Calculations on Ta$_2$WCrP$_4$ (space group P3m1) with SevenNet-l3i5 (machine-learned potential) yield a C$_{44}$ of 147.2 GPa.
Calculations on Hg$_5$SeTe$_4$ (space group I-4) with PET-OMat-S+D3(BJ) (machine-learned potential) yield a bulk modulus K of 40 GPa.
Calculations on TaNbO$_5$ (space group P2/m) with GGA-PBEsol yield a shortest O nearest-neighbour distance of 1.868 angstrom and a largest O–ligand distance in the first coordination shell of 2.144 angstrom.
As measured, YAlO3 (orthorhombic distorted perovskite (Pbnm), Pnma) has an electronic permittivity of 3.677 (single crystal, along a, 300 K, spectroscopic ellipsometry). With GGA-PBE, we obtain for YAlO$_3$ (space group R-3c) a ⟨ε$_∞$⟩ of 4.232.
Calculations on Hf$_3$SiSe$_8$ (space group C2/m) with LDA yield a V/N of 22.9 A^3/atom.
Calculations on Pd3Cu3Si2 (space group Pmmm) with GGA-PBEsol yield a V/N of 12.8 A^3/atom.
Calculations on W$_3$VGeSi$_7$ (space group Cm) with GGA-PBEsol yield a formation energy of -0.42 eV/atom.
Calculations on KNbH$_3$ (space group Pm-3m) ((111) biaxial strain, ε = -1%) with PET-OMAD-S (machine-learned potential) yield a V/N of 12.1 A^3/atom.
Calculations on Cd$_4$HgS$_5$ (space group Imm2) ((001) biaxial strain, ε = +2%) with PET-MAD-S 1.6+D3(BJ) (machine-learned potential) yield a ΔE vs. the undeformed cell of 2.008 meV per atom and an average in-plane stress (tensile positive) of 0.636 GPa.
Calculations on CoAuAl (space group Pm) (at a pressure of 2.5 GPa) with EAM (force field) yield a V/N of 15.0 A^3/atom.
Calculations on Co3GeSnS2 (space group R-3m) (-1.5% biaxial strain in the (0001) plane, other dimensions held) with GGA-PBEsol yield a total magnetic moment per atom of 0.00 μB per atom.
With GGA-PBEsol, we obtain for Cd$_4$S$_3$Te (space group P3m1) a C$_{44}$ of 12.66 GPa, a Poisson's ratio (Hill) of 0.372, a longitudinal acoustic velocity (polycrystalline average) of 3.796 km s⁻¹, a shear sound speed (polycrystalline) of 1.716 km s⁻¹ and an elastic Debye temperature θ$_D$ of 192.1 K.
With GGA-PBEsol, we obtain for LiAlNb$_2$O$_6$ (space group Pmm2) (at a pressure of 6 GPa) a V/N of 10.8 A^3/atom.
When unstrained MnTe (P63/mmc) is measured, a = 4.148, c = 6.712 Å (300 K, XRD). When unstrained MnTe (hexagonal, P63/mmc) is measured, the density is 6.2 g/cm³. With GGA-PBE, we obtain for alpha-MnTe ((0001) biaxial strain, ε = -3%) a unit-cell parameter a of 3.964 angstrom, a lattice parameter c of 6.571 angstrom, a density of 6.778 g/cc, a mean nearest-neighbour (NN) spacing of 2.817 angstrom, a shortest Mn nearest-neighbour distance of 2.817 angstrom and a largest Mn–ligand distance in the first coordination shell of 3.286 angstrom.
Calculations on Cd$_2$ZnN$_2$ (space group I4/mmm) (ε_[110] = -1.5%, uniaxial) with GGA-PBEsol yield a V/N of 14.4 A^3/atom.
Calculations on Sr$_2$SnS$_4$ (space group Ama2) ((010) biaxial strain, ε = -1.2%) with mBJ yield a CBM effective mass of 0.99 mₑ.
With GGA-PBEsol, we obtain for SiGe (space group R3m) ((0001) biaxial strain, ε = +1%) a unit-cell parameter a of 7.914 angstrom, a lattice parameter c of 9.564 angstrom, a density of 3.869 g/cc, a mean nearest-neighbour (NN) spacing of 2.392 angstrom, a shortest Si nearest-neighbour distance of 2.382 angstrom and a largest Si–ligand distance in the first coordination shell of 2.416 angstrom.
Calculations on NbTaO$_4$ (space group Cmmm) with GGA-PBE yield a formation energy of -2.58 eV/atom.
With PET-OMAD-S (machine-learned potential), we obtain for InScN2 (space group I-42d) a V/N of 14.8 A^3/atom.
Calculations on Al$_8$Te$_2$Se$_3$S$_3$ (space group P3m1) with PBE+D3(BJ) yield a V/N of 24.7 A^3/atom.
Calculations on HfMo2N3 (space group P-3m1) with BLYP (remark: doubtful: it includes the strain energy of another functional's geometry) yield a formation energy of -0.56 eV/atom.
With AM05, we obtain for GeTa$_4$C$_4$Sn (space group P3m1) (remark: doubtful: it includes the strain energy of another functional's geometry) a formation energy of 0.20 eV/atom.
Calculations on Ba4Y2Co6O13 (space group Fmmm) with PBE+U yield a unit-cell parameter a of 7.853 angstrom, a b of 8.084 angstrom and a lattice parameter c of 22.93 angstrom.
With MACE-MPA-0 (machine-learned potential), we obtain for Hf$_4$Nb$_2$CN$_5$ (space group P-3m1) a formation energy of -1.42 eV/atom.
With PET-MAD-S 1.6 (machine-learned potential), we obtain for α-Ti$_3$C$_2$Si ((11-20) biaxial strain, ε$_∥$ = +1.5%, ε$_⊥$ = 0) a ΔE vs. the undeformed cell of 7.154 meV per atom and an average in-plane stress (tensile positive) of 6.104 GPa.
With PBE+D3(BJ), we obtain for InTaS$_2$Se$_2$ (space group Pm) ((100) biaxial strain, ε = +1%) a unit-cell parameter a of 5.811 angstrom, a b of 3.652 angstrom, a lattice parameter c of 6.750 angstrom, a density of 6.011 g/cc, a mean nearest-neighbour (NN) spacing of 2.526 angstrom and a shortest Ta nearest-neighbour distance of 2.399 angstrom.
Calculations on IrCu$_3$Al$_8$ (space group C222) ((010) biaxial strain, ε = -1.5%) with GGA-PBE (remark: doubtful) yield a ΔE vs. the undeformed cell of 4.842 meV per atom.
With LDA, we obtain for KAlSiO$_4$ (space group P31c) ((0001) biaxial strain, ε = -3%) a theoretical E$_{gap}$ of 4.59 eV.
Calculations on Fe2CoPd (space group Pmmm) with GGA-PBEsol yield an average DOS within approximately ±0.2 eV of the Fermi level of 1.020 states/eV per atom, an average v$_F$ of 2.805 10⁵ m/s, a spin polarization near E$_F$ of -69.26 % and a largest atomic spin magnetic moment of 2.724 Bohr magnetons.
Calculations on HfSi$_5$N$_8$ (space group Pm) (in the GeSi$_5$N$_8$ lattice) with GFN1-xTB (tight binding) yield a theoretical E$_{gap}$ of 1.89 eV.
With GGA-PBEsol, we obtain for Na$_6$Cl$_5$I (space group Cmmm) a largest I–ligand distance in the first coordination shell of 3.057 angstrom.
Calculations on HfZrN2 (space group P4/mmm) (-3% biaxial strain in the (001) plane) with GGA-PBEsol yield a unit-cell parameter a of 3.103 angstrom, a lattice parameter c of 4.579 angstrom, a density of 11.21 g/cc, a mean nearest-neighbour (NN) spacing of 2.194 angstrom, a shortest Hf nearest-neighbour distance of 2.194 angstrom and a largest Hf–ligand distance in the first coordination shell of 2.289 angstrom.